Computed values

Compound; Symmetry; System; experimental value; Theory; Remark; Result
L12 Ag3Au(111) slab; Pm-3m; 9.4 Å film; -; DFT-PBEsol; -; "average nearest-neighbor distance ⟨dNN⟩ 2.850 angstrom; geometric slab thickness excluding atomic radii 6.995 angstrom; closest atom–atom distance 2.842 angstrom"
2H-MoTe2; -; isolated sheet, 1 layer; MoTe2 (P63/mmc): optical gap = 1.1 eV (nanostructure, 1 layer, absorption spectrum); DFT (LDA); -; calculated bandgap energy 1.1 eV
monoclinic HfO2(010) slab; -; 5.2 Å film; bulk HfO2 (monoclinic, P21/c): band gap = 6.0 eV (approximate); HSE06@PBE; -; calculated bandgap energy 3.4 eV
ordered Ge0.1Si0.9; I-4; B_Si (site 1 of 3), 1 in 27; -; SCAN; doubtful: it includes the strain energy of another functional's geometry; substitution energy 0.9 eV
ZrTiNiSi3(010) slab; Amm2; 7.4 Å film; -; DFT-PBEsol; -; "average nearest-neighbor distance ⟨dNN⟩ 2.399 angstrom; geometric slab thickness excluding atomic radii 5.814 angstrom; closest atom–atom distance 2.222 angstrom"
Ti5NiBPb2; Amm2; -; -; MACE-MPA-0 (machine-learned potential); -; Debye characteristic temperature from elastic data 311.7 K
LuIn2GaO6; R3; N_O (site 1 of 2), 1 in 24; -; DFT-r2SCAN; doubtful; calculated largest energy gap near the Fermi level 1.462 eV
AlPO4; P2_1; -; -; DFT-HSE06; -; calculated lowest direct band-gap energy E_dir 7.152 eV